When orthorhombic zirconium telluride ZrTe5 (space group Cmcm) is calculated with rev-vdW-DF2, the volume is 33.5 Å³/atom.

When hexagonal Sr-Ca-Al compound Sr4Ca3Al5 (space group P63/mmc) is calculated with r2SCAN+rVV10, the volume is 31.3 Å³/atom.

We ran r²SCAN on monoclinic Ba-Au-Zn compound Ba3Au3Zn (space group C2/m) and found that its volume is 31.4 Å³/atom.

We ran r2SCAN+rVV10 on orthorhombic nickel zirconium telluride NiZrTe2 (space group Cmce) and found that its volume is 24.8 Å³/atom.

When orthorhombic TlBa3OTe (space group Cmcm) (no spin) is calculated with r2SCAN+rVV10, the volume is 34.8 Å³/atom.

We ran r²SCAN on GdZnIn (space group P63/mmc) and found that its volume is 22.9 Å³/atom.

When orthorhombic Ti-Pd-Zn compound Ti3PdZn2 (space group Pmmm) (no spin) is calculated with r²SCAN, the volume is 15.2 Å³/atom.

When monoclinic vanadium palladium boride VPd15B8 (space group Cm) is calculated with LDA, the volume is 12.1 Å³/atom.

When filled skutterudite PrRu4As12 is calculated with r²SCAN, the volume is 18.3 Å³/atom.

We ran r²SCAN on body-centered cubic V (no spin) and found that its volume is 13.3 Å³/atom. In the lab, V (Im-3m) shows a volume of 13.85 Å³/atom (300 K, diffraction).

When triclinic indium niobium tungsten oxide In16Nb15WO48 (space group P1) is calculated with r2SCAN+rVV10, the volume is 16.7 Å³/atom.

We ran r²SCAN on monetite (CaHPO4) (space group P1) and found that its volume is 11.1 Å³/atom. In experiments on it, the volume is 11.05 Å³/atom (diffraction).

When tetragonal Sr3Cu2Sc2O5S2 (space group I4/mmm) is calculated with r²SCAN, the volume is 15.3 Å³/atom. When it is measured, the volume is 15.42 Å³/atom (diffraction).

When monoclinic sodium thulium tungsten oxide NaTmW2O8 (space group P2/c) is calculated with r²SCAN, the volume is 12.2 Å³/atom.

We ran r²SCAN on trigonal hafnium silver tin germanide Hf20Ag3Sn12Ge (space group P-31m) and found that its volume is 20.9 Å³/atom.

When monoclinic magnesium aluminum oxide MgAl10O16 (space group Cm) is calculated with r²SCAN, the volume is 9.2 Å³/atom.

When tetragonal magnesium zinc germanide MgZnGe (space group P4/nmm) is calculated with PBEsol, the volume is 17.8 Å³/atom.

We ran r2SCAN+U+rVV10 on triclinic Si2Te (space group P-1) and found that its volume is 25.5 Å³/atom.

When monoclinic ordered In0.25Ga0.75N (space group Cm) is calculated with r²SCAN, the volume is 12.4 Å³/atom.

When monoclinic BiHgO2Cl (space group P21/m) is calculated with r2SCAN+rVV10, the volume is 19.3 Å³/atom.

We ran r2SCAN+rVV10 on tetragonal AgCuCdSnTe4 (space group I-4) and found that its volume is 31.4 Å³/atom.

When monoclinic gold indium molybdenum selenide Au3In20MoSe32 (space group Cm) is calculated with r2SCAN+rVV10, the volume is 27.9 Å³/atom.

When wurtzite ZnTe is calculated with r2SCAN+rVV10, the volume is 28.2 Å³/atom. Experimentally, ZnTe (P63mc) has a volume of 27.59 Å³/atom (diffraction).

We ran r²SCAN on NaSrSb (space group Pnma) and found that its volume is 32.0 Å³/atom.

When Cu2Mg28InAlO32 (space group Cmmm) is calculated with r2SCANh, the volume is 9.4 Å³/atom.

We ran r²SCAN on full-Heusler Cu2MnIn and found that its volume is 14.7 Å³/atom. Measurements on Cu2MnIn (Fm-3m) find a volume of 14.80 Å³/atom (diffraction).

We ran r2SCAN+rVV10 on orthorhombic ordered SnSe0.5S0.5 (space group Pmn21) and found that its volume is 25.9 Å³/atom.

We ran r²SCAN on orthorhombic Pr-Rh-Sn compound PrRh2Sn4 (space group Pnma) and found that its volume is 21.6 Å³/atom.

When monoclinic indium vanadium oxide InV2O6 (space group C2/m) is calculated with r²SCAN, the volume is 11.4 Å³/atom.

We ran r²SCAN on tetragonal Pr-Ir-Zn compound PrIr2Zn4 (space group P42/mnm) and found that its volume is 17.1 Å³/atom.

We ran r²SCAN on monoclinic Mn-Zn compound Mn2Zn5 (space group C2/c) and found that its volume is 14.1 Å³/atom.

We ran r²SCAN on monoclinic Cu2CdGeSe2S2 (space group C2) and found that its volume is 21.4 Å³/atom.